We ran HSE06 on GaLaN2 (I-42d, no. 122) and found that its calculated E_g^dir is 3.24 eV, its crystallographic density D_x is 6.79 g/cm^3 and its formation energy with respect to competing phases is 153 meV atom⁻¹.
When AsGeTa (P4/nmm, no. 129) is calculated with phonons alone in r²SCAN, at 300 K, the mean free path of conduction electrons at room temperature with the r2SCAN meta-GGA is 7.4 nm.
We ran r2SCAN on Ir7Sc (Fm-3m, no. 225) and found that its volume per atom is 15 Å3/atom.
We ran r²SCAN+rVV10, averaged at 300 K on S4SbTl3 (P-1, no. 2) and found that its mean hole effective mass m_h* is 0.99 m₀.
We ran PBEsol on CuSSe (P213, no. 198) and found that its volume per atom is 17 Å3/atom.
We ran PBEsol on La7Pt2Re (Cmc21, no. 36) and found that its volume per atom is 29 Å3/atom.
We ran HSE06 on Mg2Te3O8 (C2/c) and found that its static relative permittivity is 15.
When BrCaFTe (P4/nmm, no. 129) is calculated with r²SCAN+rVV10, for its lowest face, the surface formation energy per unit area is 0.14 J/m² and the WF is 4.70 eV.
When NiAs-type CoSb (P63/mmc) is calculated with r²SCAN+rVV10 (remark: metallic, and in good metals electrons carry most of the heat), the electronic thermal conductivity at room temperature from the Wiedemann–Franz law (r2SCAN) is 73.00 W m⁻¹ K⁻¹, the Debye sound velocity is 3.25 km/s, the maximum speed of sound in any direction is 5.54 km/s, the lowest elastic wave velocity along any direction is 2.52 km/s, the acoustic impedance Z (polycrystal) is 48.5 MRayl and the minimum lattice thermal conductivity at room temperature (Cahill model) is 0.87 W m⁻¹ K⁻¹.
When Cl2CsGeI (Cm, no. 8) is calculated with r2SCAN, the ion-clamped dielectric constant (r²SCAN) is 5.52.
We ran r2SCAN on WRe2Se4 (P-1) and found that its static relative permittivity is 12.
When NaBa(BH4)2 (R-3m) is calculated with r2SCAN, the electron-phonon resistivity at 300 K is 121 micro-ohm cm.
When cesium tin fluoride (CsSnF3) (R3c, no. 161) is calculated with r2SCAN, the formation energy is -2.7 eV/atom.
When Ga2N4ZnZr (R3m, no. 160) is calculated with r²SCAN+rVV10 (remark: without LO-TO splitting), the top zone-centre optical mode is 754 1/cm.
When beryllium oxide (BeO) (Pbam, no. 55) (temperature: 300, bands: hse06, carriers: holes, doping: 19) is calculated with r²SCAN's bands fitted to HSE06's (with spin-orbit coupling), the HSE06 band gap of the underlying bands, including spin–orbit coupling is 9.35 eV.
We ran HSE06 on CuLuS2 (Pnma, no. 62) and found that its volume per atom is 20 Å3/atom. Measurements on CuLuS2 (Pnma) find a volume of 20.06 Å³/atom (diffraction).
We ran r2SCAN on potassium tetraperoxotantalate (K3Ta(O2)4) (I-42m, no. 121) and found that its net magnetic moment μ is 0.0 μB per atom.
We ran HSE06 on bismuth selenobromide (BiSeBr) (Pnma, no. 62) and found that its calculated E_g^dir is 2.09 eV. As measured, BiSeBr (Pnma) has a smallest direct gap of 1.54 eV (film, room-temperature photoluminescence peak).
We ran r2SCAN on GaLiO6Si2 clinopyroxene (C2/c, no. 15) and found that its formation energy is -2.7 eV/atom.
We ran r²SCAN+rVV10 on Sr2Pb (Pnma) and found that its crystallographic density D_x is 5.52 g/cm^3, its formation energy with respect to competing phases is -81 meV atom⁻¹ and its cohesive energy E_c is 3.05 eV/atom.
When silver thiophosphate (Ag3PS4) (Pmn21, no. 31) is calculated with DD-r²SCANH with spin-orbit coupling, the calculated band gap is 2.5 eV. When it is measured, the band gap is 2.43 eV (powder, diffuse reflectance).
We ran HSE06 on BiI2LaS2 (Pmm2, no. 25) and found that its calculated E_g^dir is 2.48 eV.
We ran r2SCAN on Lu2RuZn (P4/mmm, no. 123) and found that its formation energy is -0.4 eV/atom.
We ran Boltzmann equation in PET-MAD, on a structure that the potential relaxed and DFT didn't on PdPt2Rb2Se4 (Fmmm, no. 69) (temperature: 300) and found that its wave-like tunneling fraction of κ_L at room temperature from the Boltzmann transport equation with a machine learning potential is 9 %, its Γ_4ph/Γ_total of heat-carrying modes (300 K, BTE, ML potential) is 17 % and its Λ_50 at room temperature (phonon BTE, MLIP) is 7.4 nm.
When LaRuSiO (P4/nmm) is calculated with a learned potential, on a structure that the potential relaxed and DFT didn't, the volume after relaxation with a machine-learning interatomic potential instead of DFT is 17.73 Å3/atom, the E_f (MLIP energy and geometry, not DFT-relaxed) is -1.942 eV/atom and the ML-potential decomposition energy (negative if stable, structure relaxed by the potential and not by DFT) is 98 meV atom⁻¹.
When PdSe2Zr (P3m1, no. 156) is calculated with r²SCAN, of the electrons alone, at long wavelengths, the optical index n is 4.506 and the birefringence δ is 1.154.
We ran PBEsol on L21 AlCu2Zr and found that its electrical resistivity due to phonon scattering at room temperature along the least resistive direction is 17.45 micro-ohm cm, its electrical resistivity anisotropy ratio (max/min) is 1.00, its phonon contribution to the electrical resistivity at 77 K (Ziman formula) is 3.28 micro-ohm cm, its phonon-limited temperature coefficient of resistivity α (300 K) is 0.35 % per K, its electron mean free time in the Drude model at room temperature is 9.8 fs and its DFT-PBEsol intraband plasma frequency is 5.36 eV.
When h-AsRuZr is calculated with PBEsol, the wavenumber of the lowest optical phonon at the Γ point is 26 1/cm and the highest Γ-point phonon frequency without LO–TO splitting is 268 1/cm.
When BBrSe (Pnma, no. 62) (gap: HSE06, wavelength: 589, thickness: 500) is calculated with r2SCAN, the calculated Kane energy at the minimum direct band gap is 2.28 eV.
When SrCd4Al (Cmmm) is calculated with PBEsol, the crystallographic density D_x is 6.69 g/cm^3 and the DOS at the Fermi level is 0.32 per eV per atom.
We ran r2SCAN on CN3TaZr3 (P4/mmm, no. 123) and found that its crystallographic density D_x is 8.93 g/cm^3 and its cohesive energy E_c is 7.46 eV/atom.
When BrCl2NaSr (P63mc, no. 186) is calculated with r²SCAN, of the electrons alone, at long wavelengths, the optical index n is 1.596 and the birefringence δ is 0.001.